Calculated properties

Calculations on rhombohedral GeSi$_{11}$ in R3, #146 with LDA yield a bulk modulus B$_{0}$ of 95 GPa. Calculations on cubic TiZrCaSrO$_{6}$ in F$\bar{4}$3m, #216 with PBEsol yield a heat of formation of -3.26 eV/atom. Calculations on rhombohedral GaSc$_{2}$Y$_{2}$N$_{5}$ in R3m, #160 with MACE-MPA-0 (machine-learned potential) (remark: without LO-TO splitting) yield a highest optical phonon frequency at Γ of 593 cm⁻¹. With rev-vdW-DF2, we obtain for rhombohedral BiSbTe$_{3}$ in R3m, #160 an average volume per atom of 33.7 Å^3/atom. Calculations on trigonal Ga$_{2}$NP in P3m1, #156 with LDA yield a heat of formation of -0.35 eV/atom. With MACE-MPA-0+D3(BJ) (machine-learned potential), we obtain for YAl3O6 in R3 an elastic stiffness constant C$_{44}$ of 94.31 GPa, a polycrystalline Poisson's ratio ν (Hill average) of 0.274, a longitudinal wave velocity of the polycrystalline aggregate of 8.509 km s⁻¹, an isotropic aggregate V$_{S}$ of 4.747 km s⁻¹ and a Debye characteristic temperature from elastic data of 738.1 K. Calculations on orthorhombic InSc$_{2}$N$_{3}$ in Immm, #71 (+2.4% biaxial strain in the (001) plane, other dimensions held) with HSE06 yield a theoretical smallest valence-to-conduction band gap at the same k-point of 2.964 eV. Calculations on tetragonal InScN$_{2}$ in P4/mmm, #123 with rSCAN yield a theoretical smallest valence-to-conduction band gap at the same k-point of 1.404 eV. Calculations on a two-dimensional (2D) nanosheet of TiSSe (+2% biaxial strain in its plane) with PBEsol yield an electron work function of 5.45 eV. With PBE, we obtain for defect chalcopyrite zinc indium selenide (-2% biaxial strain in the (001) plane) an average volume per atom of 27.8 Å^3/atom. Measurements on unstrained ZnIn2Se4 (I-4) find a volume of 26.60 Å³/atom (diffraction). Calculations on Ti4Ni4GeSi3 in Pm with MACE-MPA-0 (machine-learned potential) yield a shear modulus (VRH average) of 82.67 GPa and an E$_{Hill}$ of 211.6 GPa. Calculations on antiperovskite InSc$_{3}$C in Pm$\bar{3}$m, #221 with PET-OMat-S (machine-learned potential) yield a shear modulus (VRH average) of 80.44 GPa, an E$_{Hill}$ of 188.2 GPa, an elastic stiffness constant C$_{11}$ of 201.0 GPa, an elastic stiffness constant C$_{12}$ of 42.11 GPa, an elastic stiffness constant C$_{44}$ of 81.09 GPa and a polycrystalline Poisson's ratio ν (Hill average) of 0.170. With HSE06, we obtain for monoclinic AlScSi$_{2}$O$_{7}$ in C2, #5 (-1.5% biaxial strain in the (100) plane) a theoretical band gap of 6.43 eV. Calculations on ZrTi3N4 in Pm-3m with PBEsol (remark: doubtful) yield an elastic stiffness constant C$_{11}$ of 629.2 GPa, a polycrystalline Poisson's ratio ν (Hill average) of 0.234 and a longitudinal wave velocity of the polycrystalline aggregate of 9.415 km s⁻¹. With SevenNet-0 (machine-learned potential), we obtain for monoclinic Sc$_{5}$Zr$_{3}$Si$_{8}$ in C2, #5 a bulk modulus B$_{0}$ of 112 GPa. With r2SCAN, we obtain for Sn3Si7 in R3m (-0.8% biaxial strain in the (0001) plane) an a-axis lattice constant of 4.056 Å, a cell parameter along the c axis of 50.45 Å, a ρ of 3.830 g cm⁻³, a mean nearest-neighbor separation of 2.441 Å, a d$_{min}$(Sn–first shell) of 2.532 Å and a longest Sn bond length in the first coordination shell of 2.608 Å. With rev-vdW-DF2, we obtain for W3MoS2Se6 in P3m1 (-3% uniaxial strain along [1-100]) a theoretical band gap of 0.75 eV. Calculations on orthorhombic Nb$_{2}$TaN$_{3}$ in Immm, #71 with PBE yield an a-axis lattice constant of 3.112 Å, a b lattice parameter of 4.416 Å, a cell parameter along the c axis of 9.430 Å, a ρ of 10.48 g cm⁻³ and a mean nearest-neighbor separation of 2.188 Å. Calculations on monoclinic ZnNi$_{4}$O$_{5}$ in C2/m, #12 with PBE+U yield a total magnetic moment per atom of 0.00 μB per atom. Calculations on orthorhombic PdPtFeMn in Pmmm, #47 (on the lattice of MnFePtNi) with PBE yield a mean nearest-neighbor separation of 2.629 Å and an average nearest-neighbor distance at the 12-coordinate Pd site of 2.647 Å. Calculations on rhombohedral InSbSTe$_{2}$ in R3m, #160 with PBEsol yield a theoretical band gap of 0.00 eV. With PBEsol, we obtain for orthorhombic copper silver sulfide in Cmcm, #63 (+1.5% biaxial strain in the (001) plane) (remark: doubtful: it relaxed to a cell whose proportions differ from the given one's by over 8%) a strain energy E$_{s}$ of 3.555 meV per atom and an avg. in-plane stress (+ = tension) of 2.203 GPa. Calculations on InGa2Al3N6 in Cm (at 4 GPa) with PBE yield an a-axis lattice constant of 11.78 Å, a b lattice parameter of 3.200 Å, a cell parameter along the c axis of 7.639 Å, a ρ of 5.011 g cm⁻³, a mean nearest-neighbor separation of 1.919 Å and a d$_{min}$(N–first shell) of 1.868 Å. Calculations on orthorhombic Cd$_{2}$Pb$_{4}$Se$_{4}$TeS in Amm2, #38 with PBEsol yield a heat of formation of -0.44 eV/atom.